CsCl-type RuSi (110) surface [Pm3̄m], 4.1 Å thick film / PBEsol / calculated bandgap: 0.00 eV [observed: bulk RuSi (P213): band gap = 0.31 eV (activated resistivity)]